Calculated properties

La2NP (space group R-3m, no. 166), -0.5% biaxial strain in the (0001) plane by GGA-PBE → average volume per atom 22.7 Å³/atom
LaLuV2O8 (space group I-4m2) by PET-MAD-S 1.6 (machine-learned potential) → average volume per atom 13.9 Å³/atom
CoNi3Si8 (space group Cmmm, no. 65) by GFN1-xTB (tight binding) → average volume per atom 14.5 Å³/atom
TaMo3S4Se4 (space group P3m1), +2% biaxial strain in the (0001) plane by GFN1-xTB (tight binding) (remark: doubtful: it relaxed to a cell whose proportions differ from the given one's by over 8%) → average volume per atom 19.3 Å³/atom
BaPbZr2O6 (space group Pmm2, no. 25) by GGA-PBE → average volume per atom 15.1 Å³/atom
In4As3Sb (space group Cm, no. 8), -1.6% uniaxial strain along [100] by PET-OMAD-S+D3(BJ) (machine-learned potential) → average volume per atom 28.6 Å³/atom
cubic SrZrO3 (space group Pm-3m) by MACE-MPA-0 (machine-learned potential) → average volume per atom 14.8 Å³/atom [measured: SrZrO3 (Pnma): volume 13.79 Å³/atom (diffraction)]
Ge2SeTe (space group R-3m, no. 166), at 0.5 GPa by PET-OMAD-S (machine-learned potential) → average volume per atom 23.4 Å³/atom
LiBeP (space group P4/nmm, no. 129), +1.5% biaxial strain in the (001) plane by GGA-PBE → average volume per atom 13.3 Å³/atom [measured: unstrained LiBeP (P4/nmm): volume 13.15 Å³/atom (diffraction)]
WO2 (space group Fm-3m, no. 225), at 6 GPa by optB88-vdW → average volume per atom 9.9 Å³/atom [measured: WO2 (P21/c) at ambient pressure: volume 11.09 Å³/atom (diffraction)]
Mg2CdPI2Cl (space group P4/mmm), +2% uniaxial strain along [001] by PET-OMAD-S (machine-learned potential) → average volume per atom 26.0 Å³/atom
Au3Bi3In2Sn (space group P3m1, no. 156) by PET-OMAD-S (machine-learned potential) → average volume per atom 26.2 Å³/atom